First-principles data

## Li$_2$O (lithia) [P4$_2$/mnm], under uniaxial strain of +1.5% in the [100] direction
PET-MAD-S 1.6 (machine-learned potential) results
total energy per atom referenced to zero strain: 0.216 meV/atom
stress along the uniaxial loading direction (positive for tension): 0.489 GPa

## SrZnO2 [R-3m], +2.4% biaxial strain in the (0001) plane
LC-ωPBE results
theoretical band-gap energy: 9.11 eV
experiment: SrZnO2 (Pnma): band gap = 3.95 eV (nanostructure, optical absorption edge)